Computed values

formula, symmetry, system, measured, theory, highest spin moment of any atom [μ_B], strain energy [meV atom⁻¹], mean biaxial stress (tension positive) [GPa]
AgCrSe2, "R3m, rhombohedral", +1% biaxial strain in the (0001) plane, "unstrained AgCrSe2 (hexagonal delafossite-type, polar R3m): ordered moment = 2.53 μB (for Cr, 1.5 K, neutron powder diffraction)", PBE+U, 3.420, 1.112, 0.819